Simulation summary

crystal  space group  case  method  mean atomic volume [Å³ per atom]  experimental value
HfTiSe4  C2  -  rVV10  24.2  -
ε-tetramanganese nitride  -  -  DFT-HSE06  13.5  volume = 11.57 Å³/atom (diffraction)
Hf6PtAl2  P-62m  -  DFT-PBEsol  19.6  -
FeCu$_2$Al$_4$  R3m  ordered R3m structure with 75% unlike-atom pairs  PET-OMat-S (machine-learned potential)  14.0  -